How well do first-principles methods describe NaNbCl6 (P21/c)?

Volume: expt.: 26.04 Å³/atom (diffraction) | calculated: PBE+D3(BJ) 25.58 Å³/atom; MACE-MPA-0+D3(BJ) (machine-learned potential) 26.08 Å³/atom; r²SCAN+rVV10 25.06 Å³/atom; r²SCAN+D3(BJ) 25.29 Å³/atom